Calculated properties

Q: What does PBEsol give for WIr3O8 (space group R-3)?
A: The lattice constant a is 6.933 Å and the c-axis length is 8.490 Å.

Q: What does AM05 give for the point defect Al_{C} in bütschliite K2CaC2O6 (25% Al-doped) (remark: doubtful: the moment doesn't fit the electron count, so bands are partly filled on this k-mesh)?
A: The net spin magnetisation per cell is 0.837 Bohr magnetons and the maximum site-projected spin moment is 0.220 Bohr magnetons.

Q: What does WC give for the point defect Al_{Si} in YTiSi (space group P4/nmm) (25% Al-doped)?
A: The mean density of states in a window of roughly ±0.4 eV centred on EF is 1.165 states/eV per atom.

Q: What does PBE give for the (11-20) face of ordered W0.5Mo0.5N (space group P3m1) (d_slab = 4.4 Å) (remark: doubtful: it includes the strain energy of another functional's geometry)?
A: The surface energy is 1.33 J/m².

Task: estimate the PBE result for the (110) face of TiNbGe4 (space group F222) (d_slab = 4.3 Å).
Answer: vacuum work function 4.48 eV

Measurements on PtSi (Pnma) find a work function of 4.97 eV.
Q: What does LDA give for the (100) surface of orthorhombic PtSi (space group Pnma) (5.6 Å film)?
A: The vacuum work function is 5.31 eV.

Task: estimate the SCAN result for the point defect In_{Ge} (site 3 of 4) in ordered GeS0.25Te0.75 (space group Pm) (+4.5% biaxial strain in the (010) plane ({11-20} of the parent hexagonal lattice), 25% In doping).
Answer: computed energy of the lowest unoccupied state relative to the highest occupied state 0.000 eV

Q: What does PBE give for a sheet of WMo3S8 (space group Cm) (1 layer)?
A: The electron affinity (EA) is 4.08 eV.

Task: estimate the PBEsol result for the (11-20) face of ZrSiC2 (space group P3m1) (d_slab = 6.6 Å).
Answer: ionization potential 3.92 eV

Task: estimate the PBEsol result for SnGeSi4O12 (space group C2).
Answer: me* 0.62 m_e

Task: estimate the PBE result for the point defect Sb_{Te} (site 3 of 3) in ordered MgS0.25Te0.75 (space group P3m1) (site fraction 1/12) (remark: doubtful: the moment doesn't fit the electron count, so bands are partly filled on this k-mesh).
Answer: computed widest DOS gap near the Fermi level EF 1.192 eV and computed energy of the lowest unoccupied state relative to the highest occupied state 0.000 eV

Q: What does LDA give for HfSnGe2O8 (space group P-1)?
A: The mean interatomic distance between germanium and its 6 nearest neighbouring atoms is 1.905 Å.

Q: What does HSE06@PBE give for a freestanding sheet of ordered Hf0.5Zr0.5Se2 (space group P21/m) (2-layer slab) (remark: doubtful: the step to a band edge, which was taken from another method's bands, may not hold here)?
A: The ionization potential is 5.88 eV.

Task: estimate the PBE result for the (001) face of ordered Rb0.5Li0.5F (space group C2/c) (d_slab = 7.7 Å).
Answer: electron affinity (EA) 0.92 eV

Q: What does PBEsol give for MgSnCdZnO4 (space group Pmmm)?
A: The compression modulus is 141 GPa.

Experiment gives MgO (Fm-3m) a volume of 9.34 Å³/atom (diffraction).
Task: estimate the PBEsol result for zinc-blende MgO.
Answer: mean atomic volume 12.0 Å³ per atom

Q: What does HSE06@PBE give for the (010) face of LiNO2 (space group Imm2) (d_slab = 12.9 Å)?
A: The computed bandgap is 3.81 eV.

Q: What does r2SCAN give for the point defect Al_{Cu} (site 1 of 5) in MgCu5S6 (space group Cm) (20% Al-doped)?
A: The mean density of states in a window of roughly ±0.4 eV centred on EF is 0.611 states/eV per atom.

Task: estimate the revTPSS result for the (010) face of Ta2O5 (space group Pmmn) (d_slab = 19.7 Å).
Answer: ionization potential 5.62 eV

Task: estimate the SevenNet-0 (machine-learned potential) result for TiTaNbAl9 (space group Cm).
Answer: heat of formation -0.38 eV/atom

Task: estimate the PBEsol result for CaMgSiCO6 (space group R3).
Answer: heat of formation -2.44 eV/atom

Q: What does PBEsol give for the (11-20) face of RuCoSi2Sb2 (space group R3m) (d_slab = 4.2 Å)?
A: The vacuum work function is 4.64 eV.

Q: What does LDA give for the point defect Sb_{S} (next to 3 In) in 3R-ZnIn2S4 (25% Sb-doped)?
A: The computed energy of the lowest unoccupied state relative to the highest occupied state is 0.000 eV.

Task: estimate the PBEsol result for a (10-10) thin film of TaN (thickness of about 8 Å, with substitution of the outermost Ta by Nb).
Answer: mean density of states in a window of roughly ±0.2 eV centred on EF 0.416 states/eV per atom

Q: What does PET-OMAD-S (machine-learned potential) give for TiTaGe2Si2 (space group C2)?
A: The lowest ω_opt(Γ) (< 0 if imaginary) is 119.1 cm⁻¹.

As measured, undoped Al2O3 (hR10, R-3c) has a band gap of 8.7 eV (ceramic, >99% purity).
Q: What does PBE0+D4 give for a neutral O vacancy in alpha-Al2O3 (space group R-3c) (40-atom cell)?
A: The computed widest DOS gap near the Fermi level EF is 5.841 eV and the computed energy of the lowest unoccupied state relative to the highest occupied state is 5.841 eV.

Q: What does PBE give for TiMo5 (space group P4/mmm)?
A: The lattice constant a is 3.157 Å, the c-axis length is 9.523 Å, the D_calc is 9.232 g cm⁻³, the average nearest-neighbor distance is 2.726 Å and the shortest interatomic contact is 2.712 Å.

Q: What does PET-OMat-S (machine-learned potential) give for TaVRu2 (space group P4/mmm)?
A: The mean atomic volume is 14.8 Å³ per atom.

Task: estimate the r2SCAN result for a (111) thin film of Nb (thickness of about 8 Å, with substitution of the outermost Nb by Ta).
Answer: vacuum work function 3.79 eV

Q: What does LDA give for KLiTaNbO6 (space group C2)?
A: The computed bandgap is 3.77 eV.

Q: What does vdW-DF2 give for the point defect Y_{i}^0 in YScSiO5 (space group C2) (32 atoms per supercell)?
A: The net spin magnetisation per cell is 1 Bohr magnetons and the maximum site-projected spin moment is 0.535 Bohr magnetons.

Q: What does BLYP give for the (110) face of CoCu3 (space group Pmmm) (d_slab = 4.1 Å) (remark: doubtful: it includes the strain energy of another functional's geometry)?
A: The surface energy is 1.21 J/m².